Calculated properties

As measured, MnS2 (hauserite, Pa-3) has a formation enthalpy of -223.8 kJ/mol (298.15 K).
Q: What does DFT-LDA give for MnS2 [Pa-3] (moments aligned ferromagnetically) (remark: doubtful: it includes the strain energy of another functional's geometry)?
A: The heat of formation is -0.72 eV atom⁻¹.

Experimentally, MgO (Fm-3m) has a band gap of 7.7 eV (rock salt).
Task: estimate the GW (G0W0@PBEsol) result for periclase (MgO).
Answer: computed E_g (direct) 7.235 eV

Q: What does SevenNet-0+D3(BJ) (machine-learned potential) give for LiNbS3 [R3c]?
A: The mean atomic volume is 18.8 Å3/atom.

Task: estimate the MACE-MPA-0 (machine-learned potential) result for Ta2Nb3C2N3 [Amm2] (biaxial ε_∥ = +2.4%, (001) plane).
Answer: strain energy 24.85 meV/atom and half-trace of the in-plane stress tensor (compression negative) 14.22 GPa

Task: estimate the DFT (PBEsol) result for Ge3Si5 [Amm2] (biaxial ε_∥ = +4.5%, (001) plane).
Answer: mean atomic volume 22.0 Å3/atom

Q: What does PET-MAD-S 1.6 (machine-learned potential) give for Ba2TiSnO6 [P4mm] (biaxial ε_∥ = +0.5%, (001) plane)?
A: The strain energy is 0.685 meV/atom and the half-trace of the in-plane stress tensor (compression negative) is 1.597 GPa.

In experiments on PtFe (tetraferroplatinum, P4/mmm) at ambient pressure, the density is 15.07 g/cm³.
Task: estimate the DFT (PBE) result for PtFe [Pm-3m] (7.5 GPa).
Answer: a-axis length 3.025 angstrom, D_calc 15.06 g/cc, average nearest-neighbour interatomic distance 2.619 angstrom and Pt-site bond length averaged over the 8 nearest neighbours 2.619 angstrom

Experimentally, WS2 (R3m) has a volume of 17.74 Å³/atom (diffraction).
Q: What does DFT-LDA give for 3R-WS2 [R3m]?
A: The mean atomic volume is 16.9 Å3/atom.

Q: What does DFT (PBEsol) give for LiC [Fm-3m] (remark: doubtful)?
A: The average nearest-neighbour interatomic distance is 2.103 angstrom, the a-axis length is 4.207 angstrom and the shortest interatomic distance involving Li is 2.103 angstrom.

Q: What does MACE-MPA-0 (machine-learned potential) give for Ga7N3As3Sb [R3m] (remark: without LO-TO splitting)?
A: The highest-frequency Γ mode without LO–TO splitting is 472 cm^-1.

Task: estimate the r2SCANh result for GeCO4 [Cc].
Answer: computed VBM–CBM gap 4.90 eV

Q: What does DFT (PBE) give for MgInAlO4 [R3m] (uniaxial [1-100] strain of -1%)?
A: The mean ε_trans is 0.326 %.

Measurements on unstrained RbNbO3 (Amm2) find a static permittivity of 76 (powder, 200 K, dielectric measurement).
Task: estimate the DFT (PBEsol) result for perovskite-type RbNbO3 [Amm2] (+2.4% [001] uniaxial strain, lateral dimensions fixed).
Answer: ε_s 96.2

Q: What does PET-MAD-S 1.6 (machine-learned potential) give for WMoC [R3m]?
A: The G_H is 106.2 GPa, the Young's modulus E in the Hill approximation is 284.8 GPa, the C11 is 456.1 GPa, the C12 is 198.8 GPa, the C13 is 232.1 GPa and the C33 is 448.4 GPa.

Task: estimate the PBE+U result for Ta3VO10 [Amm2].
Answer: computed VBM–CBM gap 2.03 eV

Q: What does revPBE give for HfB [Fm-3m] (lattice parameters set to HfC values) (remark: without LO-TO splitting)?
A: The highest-frequency Γ mode without LO–TO splitting is 533 cm^-1.

Task: estimate the DFT (PBE) result for SrSnSe2 [R-3m].
Answer: mean atomic volume 30.0 Å3/atom

Task: estimate the SevenNet-l3i5 (machine-learned potential) result for TaSiC2 [P3m1] (biaxial ε_∥ = +0.5%, (10-10) plane).
Answer: mean atomic volume 12.4 Å3/atom

Q: What does r2SCAN+rVV10 give for Ti2PtNiGe2 [P-4m2] (remark: doubtful: it includes the strain energy of another functional's geometry)?
A: The heat of formation is -0.85 eV atom⁻¹.

Task: estimate the DFT (PBEsol) result for TaSi2C3 [P3m1] (biaxial ε_∥ = +0.5%, (0001) plane).
Answer: mean atomic volume 11.7 Å3/atom

Task: estimate the DFT (PBE) result for La5Mn4AuAl15 [I4mm].
Answer: a-axis length 4.312 angstrom and cell length c 55.97 angstrom

Task: estimate the PET-OMAD-S (machine-learned potential) result for Sn3Si5 [Pm].
Answer: bulk modulus K 64 GPa

Q: What does GLLB-SC give for cubic K2SnBr6 (lattice parameters set to K2SeBr6 values)?
A: The CBM effective mass is 0.34 m_0.

Task: estimate the vdW-DF-C09 result for Mg3ZnO4 [C2/m] (biaxial ε_∥ = -1.2%, (001) plane).
Answer: strain energy 3.336 meV/atom and half-trace of the in-plane stress tensor (compression negative) -4.655 GPa